Computed values

When D03 Fe3Ge is calculated with r²SCAN+rVV10, the magnetization M is 1.78 μB per atom. Experimentally, it has a saturation moment per atom of 1.323 μB (saturation magnetisation).